CuTaAl6 (space group P4/mmm) by r2SCAN -> average volume per atom 15.2 Å3/atom
tetragonal Ta3W3N4 (space group P4mm, #99) by PBEsol -> average volume per atom 11.5 Å3/atom
tetragonal Cu3Si (tricopper silicide) (space group P4/mmm, #123) by PET-MAD-S 1.6 (machine-learned potential) -> average volume per atom 11.7 Å3/atom
Sc2PBi (space group P63/mmc), +1% biaxial strain in the (11-20) plane by r2SCAN -> average volume per atom 22.8 Å3/atom
hexagonal CaCuP (space group P6_3/mmc, #194) by LDA -> average volume per atom 17.3 Å3/atom
hexagonal LaYPd4Al2 (space group P-6m2, #187) by PET-OMat-S (machine-learned potential) -> average volume per atom 20.1 Å3/atom
Zn5S3Te2 (space group C2), +1.5% uniaxial strain along [010] by Stillinger-Weber (force field) -> average volume per atom 23.4 Å3/atom
tetragonal Ti2Bi (space group I4/mmm, #139) by PBEsol -> average volume per atom 19.7 Å3/atom
hexagonal La2Ni3Ga (space group P-6m2, #187) by SevenNet-l3i5 (machine-learned potential) -> average volume per atom 20.2 Å3/atom
orthorhombic Sr2ZnNi3Si4N2 (space group C222, #21) by PBEsol -> average volume per atom 14.8 Å3/atom
orthorhombic VWB4 (space group Immm, #71) by PBEsol -> average volume per atom 8.2 Å3/atom
In3Ga2As5 (space group R3m) by r2SCAN -> average volume per atom 26.2 Å3/atom
VSi (space group P213) by HSE12s -> average volume per atom 12.8 Å3/atom
tetragonal RhAg4 (space group I4/m, #87), under uniaxial strain of -1.2% in the [001] direction by HSE06 -> average volume per atom 16.7 Å3/atom
Cs4AuBr2Cl (space group P2/m) by PET-MAD-S 1.6 (machine-learned potential) -> average volume per atom 46.7 Å3/atom
Bi2Se3 (space group P-3m1) by rev-vdW-DF2 -> average volume per atom 29.8 Å3/atom [experimental value: Bi2Se3 (R-3m): volume = 28.38 Å³/atom (diffraction)]
Zn2Cd2Se3Te (space group Pm) by SG4 -> average volume per atom 26.6 Å3/atom
CaAg2SiS3Se (space group P1) by r2SCAN -> average volume per atom 22.2 Å3/atom
W2Nb5 (space group R-3m) by BEEF-vdW -> average volume per atom 17.5 Å3/atom
hexagonal NaBC (space group P6_3/mmc, #194), (0001)-plane biaxial strain: +3% by TM -> average volume per atom 9.9 Å3/atom
TiPt2S3Se3 (space group Cm) by PET-OMAD-S+D3(BJ) (machine-learned potential) -> average volume per atom 18.2 Å3/atom
SrLa2Cu (space group P4mm) by SG4 -> average volume per atom 31.2 Å3/atom
cubic TaFeAuAl (space group F-43m, #216) by mBEEF (remark: not the ground state) -> average volume per atom 15.0 Å3/atom
monoclinic Ba3SrPb2S8 (space group C2, #5) by HISS -> average volume per atom 30.0 Å3/atom